First-principles data

La2AuSb4 (P-4m2) by r²SCAN => DOS within ~0.4 eV of E_F 0.428 states/eV per atom
Al5PSb4 (R3m), Pb at the Al position (PbAl) (site 1 of 5), substituted fraction x = 1/20 by DD-r2SCANH (remark: doubtful) => cell spin magnetic moment 0.500 μB, maximum spin magnetic moment on a single atom 0.062 μB
inverse trirutile WV2O6 by r²SCAN => lattice parameter a 4.624 Å, c lattice constant 8.850 Å; vs experiment: a = 4.621, c = 8.896 Å (diffraction)
(10-10)-oriented Sc3Rh2PdGa3 surface (P-62m), 6.2 Å thick film by HSE06 (remark: doubtful: it includes the strain energy of another functional's geometry) => surface energy σ 1.73 J/m²
Ag7Cu (I4/mmm), neutral interstitial O atom (O_{i}), silver-rich, 32 atoms/cell by r²SCAN (remark: doubtful) => formation energy E_f -0.08 eV
(100)-oriented BaFe2Si2 surface (I4/mmm), 8.1 Å thick film by PBEsol+DMFT => maximum dynamically screened moment of a d shell in the paramagnetic state 1.560 μB, maximum instantaneous local moment of a d shell 2.129 μB
Ta2AlC MAX phase (P63/mmc), (10-10) surface, 10.6 Å film by HSEsol+SOC => DOS within ~0.2 eV of E_F 0.315 states/eV per atom
(100)-oriented YNiGe2 surface (Cmcm), 4.0 Å thick film by r²SCAN => surface energy σ 1.28 J/m²
epsilon-InSe (P-6m2), Cu substituting for Se (site 1 of 2), 1 in 16 by EV93 (remark: doubtful: the moment doesn't fit the electron count, so bands are partly filled on this k-mesh) => cell spin magnetic moment 0.783 μB, maximum spin magnetic moment on a single atom 0.068 μB
(110)-oriented VRuRhZn surface (F-43m), 6.3 Å thick film by HISS+SOC => calculated band gap E_g 0.00 eV
W2N (P63/mmc), S substituting for N, 1 in 8 by TM => DOS within ~0.4 eV of E_F 0.552 states/eV per atom
(10-10)-oriented LaPtPdIn surface (P63mc), 8.0 Å thick film by r²SCAN => surface energy σ 1.37 J/m²